1. CoMo₂RuSi₂ [Pmmm]: RPBE (remark: doubtful: it includes the strain energy of another functional's geometry) formation energy -0.01 eV per atom
2. vacancy-ordered double perovskite cesium hexachloroplumbate(IV), +1.5% [111] uniaxial strain: RPBE volume 36.6 Å³ per atom [lab value: unstrained Cs2PbCl6 (Fm-3m): volume = 31.57 Å³/atom (diffraction)]